Simulation summary

formula, space group, case, functional, V/N [Å³ per atom], lab value
lithium iodide (LiI), P63/mmc, -, vdW-DF-C09, 25.8, LiI (Fm-3m): volume = 27.00 Å³/atom (diffraction)
ZrAlGe, Cmcm, -, DFT-r2SCAN, 18.2, -
Ti2MnFePd2Al2, P-4m2, -, mBEEF, 13.5, -
Cu2HgSnS2Te2, Fmm2, -, DFT-r2SCAN, 25.7, -
Ti3RhCo4Ir4, P2/m, -, DFT-PBEsol, 12.7, -
thallium(I) telluride (Tl2Te), P-3m1, -, PET-OMAD-S (machine-learned potential), 33.5, "Tl2Te (C2/c): volume = 32.68 Å³/atom (293 K, diffraction)"
CdMnTe2, Cm, -2% biaxial strain in the (001) plane, SevenNet-0 (machine-learned potential), 33.5, -
TaMo2S4, C2/m, -, DFT-r2SCAN, 16.7, -
RuRh, P-3m1, +1% uniaxial strain along [11-20], DFT-r2SCAN, 13.7, -
V4TiC5, R-3m, +1% biaxial strain in the (0001) plane, DFT-r2SCAN, 9.3, -
ordered Cd0.25Hg0.25Zn0.5Te, Pm, -, DFT-PBEsol, 31.1, -
Co4AgRu5, P4/mmm, -, DFT-PBEsol, 12.4, -
ordered MgMnS1.5Se0.5, Cm, +3% uniaxial strain along [001], SevenNet-0+D3(BJ) (machine-learned potential), 22.7, -
Mg2CuAlSe4, I-4, at 6 GPa, DFT-PBEsol, 21.7, -
ScHf2N3, P-3m1, -, PET-OMAD-S (machine-learned potential), 11.3, -
high-temperature barium metasilicate, -, +2.4% biaxial strain in the (001) plane, r²SCAN-L, 16.4, -